{"formula": "1T-HfSe2", "sg": "P-3m1", "case": "-0.8% uniaxial strain along [11-20]", "xc": "PBE+D3(BJ)", "volume per atom [Å^3/atom]": 24.1}
{"formula": "Sr2HfTiO6", "sg": "P4/mmm", "case": "-2.4% biaxial strain in the (001) plane", "xc": "PET-MAD-S 1.6 (machine-learned potential)", "volume per atom [Å^3/atom]": 12.5}
{"formula": "LaYSe₃", "sg": "P3m1", "xc": "MACE-MPA-0 (machine-learned potential)", "volume per atom [Å^3/atom]": 28.9}
{"formula": "H₂TeO₄", "sg": "P2₁2₁2₁", "xc": "r2SCAN+D3(BJ)", "volume per atom [Å^3/atom]": 11.0}
{"formula": "CaHgFeF₆", "sg": "P3̄1c", "xc": "PBE+U", "volume per atom [Å^3/atom]": 15.6}
{"formula": "rosiaite-type CaSb₂O₆", "xc": "RPBE", "volume per atom [Å^3/atom]": 14.8, "experiment": "volume 13.27 Å³/atom (294 K, diffraction)"}
{"formula": "GdNi₃B", "sg": "Pm3̄m", "xc": "PBEsol", "volume per atom [Å^3/atom]": 12.7}
{"formula": "Li₃Au", "sg": "Fm3̄m", "xc": "PBEsol", "remark": "doubtful", "volume per atom [Å^3/atom]": 15.0, "experiment": "volume 15.64 Å³/atom (diffraction)"}
{"formula": "Pd4FePt3", "sg": "I4/mmm", "xc": "r2SCAN", "volume per atom [Å^3/atom]": 14.8}
{"formula": "B1 PbS", "case": "P = 3 GPa", "xc": "LDA", "volume per atom [Å^3/atom]": 23.5, "experiment": "PbS (Fm-3m) at ambient pressure: volume 25.98 Å³/atom (200 K, diffraction)"}
{"formula": "TaMo₃S₈", "sg": "Imm2", "case": "+1.5% (010) biaxial strain", "xc": "rev-vdW-DF2", "volume per atom [Å^3/atom]": 18.6}
{"formula": "SrAl₂PbO₆", "sg": "Imm2", "case": "P = 3 GPa", "xc": "PET-OMat-S (machine-learned potential)", "volume per atom [Å^3/atom]": 10.9}
{"formula": "A-type La₂O₃", "case": "-1.5% [11̄00] uniaxial strain", "xc": "MACE-MPA-0 (machine-learned potential)", "volume per atom [Å^3/atom]": 16.5, "experiment": "unstrained La2O3 (Ia-3): volume 18.62 Å³/atom (diffraction)"}
{"formula": "calcite-type InBO₃", "sg": "R3̄c", "xc": "PBE", "volume per atom [Å^3/atom]": 11.0, "experiment": "volume 10.36 Å³/atom (296 K, diffraction)"}
{"formula": "Ru₅GeSi₂", "sg": "P2/m", "case": "-1% (100) biaxial strain", "xc": "PBE", "volume per atom [Å^3/atom]": 13.3}
{"formula": "TaTiN₂", "sg": "P6̄", "xc": "MACE-MPA-0 (machine-learned potential)", "volume per atom [Å^3/atom]": 10.7}
{"formula": "MnRhCd₂", "sg": "Fm3̄m", "case": "P = 1.5 GPa", "xc": "PBE", "volume per atom [Å^3/atom]": 16.9}
{"formula": "zinc-blende InP", "sg": "F-43m", "xc": "SevenNet-l3i5+D3(BJ) (machine-learned potential)", "volume per atom [Å^3/atom]": 25.6, "experiment": "volume 25.27 Å³/atom (diffraction)"}
{"formula": "HfZrN₂", "sg": "P6̄m2", "case": "+2.4% [0001] uniaxial strain", "xc": "PET-MAD-S 1.6 (machine-learned potential)", "volume per atom [Å^3/atom]": 12.0}
{"formula": "calcite-type FeCO₃", "xc": "r2SCAN", "volume per atom [Å^3/atom]": 9.6, "experiment": "volume 9.75 Å³/atom (diffraction)"}
{"formula": "SrCaVO₄", "sg": "I4mm", "xc": "PET-OMat-S (machine-learned potential)", "volume per atom [Å^3/atom]": 13.2}
{"formula": "Sc₃GaN₄", "sg": "Pmmm", "xc": "PBEsol", "volume per atom [Å^3/atom]": 10.8}
{"formula": "MgSc₂C₂", "sg": "P6̄m2", "case": "+1% (0001) biaxial strain", "xc": "revTPSS", "volume per atom [Å^3/atom]": 16.0}
{"formula": "ZnCd₃S₄", "sg": "Amm2", "case": "Imm2 ordered phase", "xc": "Stillinger-Weber (force field)", "volume per atom [Å^3/atom]": 23.5}